1. HfSnSe4 [P-3m1], P = 1.5 GPa: PBE+D3(BJ) mean atomic volume 24.0 Å³/atom
2. CSi3 [C2]: MACE-MPA-0 (machine-learned potential) mean atomic volume 15.4 Å³/atom
3. BaSrMn2O6 [P-6m2], moments aligned ferromagnetically: GGA-PBE mean atomic volume 13.5 Å³/atom
4. Ag5NCl2 [R-3m]: GGA-PBEsol mean atomic volume 18.6 Å³/atom
5. θ-Ni2Si: GGA-PBEsol mean atomic volume 10.7 Å³/atom [observed: volume = 10.51 Å³/atom (diffraction)]
6. MgZnO2 [Pmn21]: PBE+D3(BJ) mean atomic volume 12.7 Å³/atom
7. AgCu2Al [R3m], at 1.5 GPa: GGA-PBEsol mean atomic volume 13.3 Å³/atom
8. 2H-PbI2 [P-3m1], -1.5% biaxial strain in the (0001) plane: DFT-LDA mean atomic volume 38.5 Å³/atom [observed: unstrained PbI2 (P-3m1): volume = 41.79 Å³/atom (diffraction)]
9. ZrTi7N8 [P2/m], +1.2% axial strain in the [001] direction: GGA-PBEsol mean atomic volume 9.7 Å³/atom
10. KLuFe6O8 [R-3]: PBE+U mean atomic volume 12.3 Å³/atom
11. Li2TlPb [Fm-3m]: GGA-PBE mean atomic volume 21.9 Å³/atom
12. WMo6 [Fmmm], -2% biaxial strain in the (010) plane: EAM (force field) mean atomic volume 15.3 Å³/atom
13. β-Si3N4 [P63/m]: GGA-PBE mean atomic volume 10.7 Å³/atom [observed: volume = 10.39 Å³/atom (150 K, diffraction)]
14. Hf3ZrO8 [P-42m]: GGA-PBE mean atomic volume 11.4 Å³/atom
15. In4CN3 [Pm-3m]: GGA-PBEsol mean atomic volume 12.7 Å³/atom
16. CuSnO2 [P4mm], P = 2 GPa: PBE+D3(BJ) mean atomic volume 14.2 Å³/atom